DFT results

ZrGeO4 (I-4m2, tetragonal), +4.5% biaxial strain in the (110) plane; DFT-LDA (remark: without LO-TO splitting); top zone-centre optical mode 722 cm⁻¹; vs experimental value: unstrained ZrGeO4 (I41/a): highest zone-centre phonon = 802 cm⁻¹ (powder, Raman spectroscopy)
CaLa2HfO6 (P21/c); MACE-MPA-0 (machine-learned potential) (remark: without LO-TO splitting); top zone-centre optical mode 640 cm⁻¹
Pb2TiRuO6 (I4/m, tetragonal); SevenNet-l3i5 (machine-learned potential) (remark: without LO-TO splitting); top zone-centre optical mode 759 cm⁻¹
Al3P2As (Pmm2, orthorhombic), +1.2% shear strain between [001] and [100]; GGA-PBE (remark: without LO-TO splitting); top zone-centre optical mode 439 cm⁻¹
Ge3Si (P63mc), -1.6% biaxial strain in the (0001) plane; GFN1-xTB (tight binding) (remark: without LO-TO splitting); top zone-centre optical mode 342 cm⁻¹
GaTa (Cmmm, orthorhombic); r²SCAN (remark: without LO-TO splitting); top zone-centre optical mode 235 cm⁻¹
Mg2CdZnO4 (P4/mmm, tetragonal), -1.5% biaxial strain in the (100) plane; GGA-PBE (remark: without LO-TO splitting); top zone-centre optical mode 581 cm⁻¹
CsCl-type CoGa, -3.6% uniaxial strain along [110], other dimensions held; GGA-PBE (remark: without LO-TO splitting); top zone-centre optical mode 270 cm⁻¹
HfZrN (Cmmm), +2% uniaxial strain along [010], other dimensions held; PET-OMat-S (machine-learned potential) (remark: without LO-TO splitting); top zone-centre optical mode 496 cm⁻¹
AlNb4VN6 (P3m1); MACE-MPA-0 (machine-learned potential) (remark: without LO-TO splitting); top zone-centre optical mode 682 cm⁻¹
LuF3 (P-3m1, trigonal), -3.6% uniaxial strain along [0001]; DFT-LDA (remark: without LO-TO splitting); top zone-centre optical mode 587 cm⁻¹; vs experimental value: unstrained LuF3 (Pnma): highest zone-centre phonon = 528 cm⁻¹ (295 K, polarized Raman)
h-ScN; revPBE+D3(BJ)-ATM (remark: without LO-TO splitting); top zone-centre optical mode 511 cm⁻¹; vs experimental value: ScN (Fm-3m): highest zone-centre phonon = 340.7 cm⁻¹ (film, spectroscopic ellipsometry)
RuCuAl4 (P4/nmm, tetragonal); PET-OMat-S (machine-learned potential) (remark: without LO-TO splitting); top zone-centre optical mode 308 cm⁻¹
Pd2CoNiSn2Si2 (Pm, monoclinic); MACE-MPA-0 (machine-learned potential) (remark: without LO-TO splitting); top zone-centre optical mode 321 cm⁻¹
CsCl-type LaZn (Pm-3m, cubic), -1% biaxial strain in the (111) plane; PET-OMAD-S (machine-learned potential) (remark: without LO-TO splitting); top zone-centre optical mode 127 cm⁻¹
Sc3AlGaN5 (Imm2, orthorhombic), +0.75% biaxial strain in the (010) plane; GGA-PBE (remark: without LO-TO splitting); top zone-centre optical mode 649 cm⁻¹